Calculated properties

We ran r²SCAN on InTiSbO6 [P-31c] and found that its volume is 11.7 Å^3/atom.
When Pr4Si2O7Se3 [I41/amd] is calculated with r²SCAN, the volume is 17.0 Å^3/atom.
We ran r²SCAN on Sr2Sb2O2Se3 [C2/m] and found that its volume is 24.0 Å^3/atom. In experiments on Sr2Sb2O2Se3 (P21/c), the volume is 24.05 Å³/atom (295 K, diffraction).
When C6H18Cl2N2O4 [P1] is calculated with r2SCAN+rVV10, the volume is 8.8 Å^3/atom. Experiment gives it a volume of 9.15 Å³/atom (100 K, diffraction).
When LaGaSn2 [P4/mmm] is calculated with r²SCAN, the volume is 25.8 Å^3/atom.
We ran r2SCAN+U on SrFeO2Br [C2/m] and found that its volume is 19.1 Å^3/atom.
We ran r2SCAN+rVV10 on K4MgCl6 [R-3c] and found that its volume is 27.1 Å^3/atom.
When CaFeCoP2 [I-4m2] is calculated with r²SCAN, the volume is 14.8 Å^3/atom.
We ran r2SCAN+rVV10 on C15H10N4O2 [P-1] and found that its volume is 9.7 Å^3/atom.
We ran r2SCAN+rVV10 on Y3ZrSb4 [Cmmm] and found that its volume is 28.1 Å^3/atom.
When BaCo2Sn2 [C2/c] is calculated with r²SCAN, the volume is 24.4 Å^3/atom.
We ran r²SCAN on Sc2AuZn3 [Fmmm] and found that its volume is 17.4 Å^3/atom.
When FeNiAs [P4/nmm] is calculated with r²SCAN, the volume is 12.9 Å^3/atom.
When CaRhAuGa2 [P4/nmm] is calculated with r²SCAN, the volume is 19.3 Å^3/atom.
We ran r²SCAN on LiMgHf2Rh4 [R-3m] and found that its volume is 15.4 Å^3/atom.
When RbRaVS4 [P2_1/m] is calculated with r2SCAN+rVV10, the volume is 29.2 Å^3/atom.
When TiPd9Bi2 [P4/mmm] is calculated with r²SCAN, the volume is 16.4 Å^3/atom.
When CaAuIn4 [Pmma] is calculated with r²SCAN, the volume is 25.1 Å^3/atom.
We ran r2SCAN+rVV10 on Rb6PbCl8 [R-3] and found that its volume is 33.3 Å^3/atom.
When YCuGa2Al [I-4m2] is calculated with r²SCAN, the volume is 17.6 Å^3/atom.
When NaTbP4O12 [P2_1/c] is calculated with r²SCAN, the volume is 12.6 Å^3/atom. Experimentally, it has a volume of 12.68 Å³/atom (296 K, diffraction).
When Ba2Zn3Sn [Fmmm] is calculated with r²SCAN, the volume is 30.2 Å^3/atom.
When Sr2LaInSe5 [Cmc2_1] is calculated with r2SCAN+rVV10, the volume is 28.5 Å^3/atom.
When Y3SbSe [Pnma] is calculated with r2SCAN+rVV10, the volume is 26.6 Å^3/atom.